When HfNbAu (space group P4/nmm) is calculated with SevenNet-0 (machine-learned potential) (remark: without LO-TO splitting), the ω_max(Γ) is 149 1/cm.
We ran DFT-r2SCAN on the B_C defect in CN (space group Pnnm) (substitution level 1/16) and found that its substitution energy is -1.9 eV.
When the (11-20) surface of RbAlPH (space group P63mc) (5.9 Å film) is calculated with HSE03, the calculated E_g is 1.6 eV.
We ran BEEF-vdW on a Hf4TiZn5(101) slab (space group P4/mmm) (thickness t = 12.6 Å) and found that its vacuum work function is 4.1 eV.
When a FeZn(101) slab (space group P4/mmm) (thickness t = 10.5 Å) is calculated with DFT-HSE06 (remark: doubtful: the cells may be in different spin or electronic states, so their differences needn't come from the stated change), the density of electronic states g(E) within roughly 0.2 eV on either side of the Fermi level is 0.323 states/eV per atom, the spin polarisation of the electronic states near the Fermi level is -18.70 % and the largest on-site spin moment is 3.055 μ_B.
When Ta3MnRu2 (space group P4/mmm) is calculated with MACE-MPA-0 (machine-learned potential), the volume per atom is 15 Å³ per atom.
When CaNbO3 (space group R3c) is calculated with BEEF-vdW, the density of electronic states g(E) within roughly 0.2 eV on either side of the Fermi level is 0.345 states/eV per atom.
When a Mg7Pd2Ag(11-20) slab (space group P3m1) (thickness t = 6.9 Å) is calculated with DFT-r2SCAN, the calculated E_g is 0.0 eV.
We ran HSE03 on the (100) surface plane of gallium tantalate (GaTaO4) (space group C2/m) (thickness t = 6.0 Å) and found that its VBM depth below vacuum is 5.4 eV.
When RuCo2Ni3Al6 (space group Pmm2) is calculated with PBEsol+DMFT, the calculated E_g is 0.0 eV.
When NiAs-type cobalt monoantimonide (space group P6_3/mmc) is calculated with DFT-PBEsol, the density of electronic states g(E) within roughly 0.4 eV on either side of the Fermi level is 0.711 states/eV per atom.
When a film, in (100) orientation, of CaMg2Cu4 (approximately 8 Å thick, indexed in the ordered unit cell, with Ni on the outermost Cu sites) is calculated with DFT-r2SCAN (remark: doubtful), the density of electronic states g(E) within roughly 0.2 eV on either side of the Fermi level is 0.649 states/eV per atom.
We ran DFT-HSE06 on MgZn4O5 (space group Immm) and found that its calculated largest E_g near the Fermi energy is 3.111 eV and its calculated energy of the lowest unoccupied state relative to the highest occupied state is 3.111 eV. Experimentally, Mg0.2Zn0.8O (wurtzite, P63mc) has a band gap of 3.58 eV (film, 300 K, UV-Vis transmittance and reflectance).
When In4N2PAs (space group P3m1) is calculated with DFT-HSE06, the density of electronic states g(E) within roughly 0.4 eV on either side of the Fermi level is 0.067 states/eV per atom.
When Co6BSi2 (space group P-62m) is calculated with DFT (LDA) (remark: doubtful), the heat of formation is -0.4 eV per atom.
We ran DFT-r2SCAN on CsNa2F3 (space group Immm) and found that its calculated lowest direct bandgap is 6.577 eV.